First-principles data

* Sr2Ga2TaSbO10 in P-1: r2SCAN volume 13 Å³ per atom
* Ag6ZnSn in Pmm2: r2SCAN volume 18 Å³ per atom
* Gd3YO6 in R-3: r2SCAN maximum local magnetic moment 6.84 Bohr magnetons, μ_0M_s 0.00 T, energy change from FM to the most stable non-FM ordering -4 meV per magnetic atom
* CaF2-type nickel disilicide, (110) face, spin-restricted: r2SCAN surface energy σ 1.2 J/m2
* Ba3O in P63/mcm: r2SCAN volume 44 Å³ per atom
* Zr5Pb3Sn in P63/mcm: r2SCAN bulk modulus B 104 GPa
* BaMg2Sb2O8 in R-3: r2SCAN formation energy -2.2 eV atom⁻¹
* SrAu2GeS4 in I222: r²SCAN+rVV10 bulk modulus B 36 GPa
* antiperovskite Ba3SnO in Pm-3m: r²SCAN+rVV10 volume 32 Å³ per atom [measured: volume 32.34 Å³/atom (diffraction)]
* Cu2ZnIn2S5 in Cm: the Bethe-Salpeter equation for an X-ray absorption spectrum (on r²SCAN's bands) (remark: at one of S's 5 sites) BSE absorption cross-section at the first S K-edge peak 0.24 Mb
* Zr4C3O in C2/m: r2SCAN net spin moment 0.0 μB per atom
* CdAlSbSe in Pmn21, temperature: 300: Boltzmann equation in r²SCAN+rVV10 average lattice thermal conductivity at 300 K from the Boltzmann transport equation with r2SCAN 6.13 W m⁻¹ K⁻¹, minimum over directions of the lattice thermal conductivity κl at 300 K from r2SCAN Boltzmann transport 4.75 W m⁻¹ K⁻¹, highest-to-lowest directional ratio of lattice thermal conductivity κl at 300 K obtained by solving the BTE with r2SCAN force constants 1.59, average phonon linewidth-to-frequency ratio at 300 K from the Boltzmann transport equation with r2SCAN 1.19 %, wave-like tunneling fraction of the lattice thermal conductivity at 300 K from the Boltzmann transport equation with r2SCAN 0.88 %
* ν-dysprosium borate: r2SCAN a-axis lattice thermal conductivity at 300 K (r2SCAN, phonon BTE) 3.53 W m⁻¹ K⁻¹, BTE-calculated b-direction phonon thermal conductivity κph at 300 K in r2SCAN 3.26 W m⁻¹ K⁻¹, r2SCAN BTE lattice thermal conductivity along c at 300 K 3.59 W m⁻¹ K⁻¹, MFP below which phonons contribute 50% of κ_lat at 300 K (r²SCAN, BTE) 21.5 nm, κL (avg., isotopically pure, 300 K, r2SCAN-BTE) 3.24 W m⁻¹ K⁻¹, proportion of heat-carrying phonon scattering due to four-phonon interactions in an r2SCAN BTE calculation at 300 K 8.2 %
* Rb2Ag2SnTe4 in Fmm2: PBEsol, with HSE06's band energies acoustic-mode share of the resistance to electron transport, to the nearest 5 percent 10 %, electron transport relaxation time τe 26 fs, best-axis electron mobility from a full-matrix-element calculation 120 cm²/(V s), magnitude of the Seebeck coefficient at an electron concentration of 10¹⁸ cm⁻³ in that model 370 uV/K, DOS effective mass m*d of electrons with HSE06 band energies 0.42 m_0, acoustic scattering fraction of the p-type resistivity ρac/ρ (nearest 5%) 10 %
* NaLiHfO3 in C2/c: r2SCAN volume 11 Å³ per atom
* CuNb2Te4 in Pm: r²SCAN+rVV10, for the best-conducting or the mean polarisation (remark: above a zero of ε1 at 1.51 eV that is too damped to count) lowest plasmon resonance energy (max-conductivity or avg. polarization) 18.19 eV
* Ga5As3S3 in Cm, (13-3) surface: r²SCAN+rVV10 surface energy σ 0.8 J/m2
* Zr4CN3 in R-3m, (01-15) face: r2SCAN vacuum work function 3.0 eV
* CuGaTeS in Cc: Boltzmann equation in r²SCAN+rVV10 wave-like tunneling fraction of the lattice thermal conductivity at 300 K from the Boltzmann transport equation with r2SCAN 1.00 %, highest-to-lowest directional ratio of lattice thermal conductivity κl at 300 K obtained by solving the BTE with r2SCAN force constants 1.27, minimum over directions of the lattice thermal conductivity κl at 300 K from r2SCAN Boltzmann transport 7.80 W m⁻¹ K⁻¹, average phonon linewidth-to-frequency ratio at 300 K from the Boltzmann transport equation with r2SCAN 1.70 %, average lattice thermal conductivity at 300 K from the Boltzmann transport equation with r2SCAN 8.83 W m⁻¹ K⁻¹
* Cu2Sb-type dimanganese antimonide: r2SCAN (remark: the magnetic order is undecided) net spin moment 0.3 μB per atom [measured: saturation moment per atom 0.624 μB]
* indium monosulfide (InS) in P63/mmc: a thermal average over PBEsol's bands (fitted to HSE06's) conductivity effective mass of holes from the HSE06 band structure 0.479 m_0
* MgBeGe2As4 in I-4: r²SCAN+rVV10 net spin moment 0.0 μB per atom
* AgGaTeSe in Cc: r2SCAN net spin moment 0.0 μB per atom
* WO3 in P4/nmm: HSE06 calculated band-gap energy 1.8 eV [measured: WO3 (monoclinic, P21/c): band gap 2.8 eV]